First-principles data

Compound  Space group  measured  Theory  Linear thermal expansion coefficient α_c at 300 K calculated with a machine learning interatomic potential [10⁻⁶/K]
NbO  Pm-3m  linear thermal expansion coefficient 4.8 10⁻⁶/K (295 to 1123 K, quoted in a table)  a learned potential, quasi-harmonic to first order, on a structure that the potential relaxed and DFT didn't  4.8
intermetallic MnNi3  Pm-3m, cubic  -  a learned potential, quasi-harmonic to first order, on a structure that the potential relaxed and DFT didn't  12.0
Th3P4-type Nd3Te4  -  -  a learned potential, quasi-harmonic to first order, on a structure that the potential relaxed and DFT didn't  14.6
ScTi4Se8 (scandium titanium selenide)  C2, monoclinic  -  a learned potential, quasi-harmonic to first order, on a structure that the potential relaxed and DFT didn't  12.1